Calculated properties

When BaMgPt$_{2}$O$_{6}$ (space group Amm2, #38) is calculated with r²SCAN, the formation energy is -1.48 eV per atom.

We ran PET-OMat-S+D3(BJ) (machine-learned potential) on hexagonal H$_{4}$NF and found that its volume is 10.0 Å³ per atom. When it is measured, the volume is 10.17 Å³/atom (diffraction).

We ran SevenNet-l3i5 (machine-learned potential) on zinc-blende Si$_{0.5}$Ge$_{0.5}$ (+0.5% biaxial strain parallel to (111)) and found that its volume is 22.0 Å³ per atom.

We ran r2SCAN+SOC on HfNi4Ga (space group Cmmm) and found that its density of states within about 0.2 eV of the Fermi level is 0.625 states/eV per atom.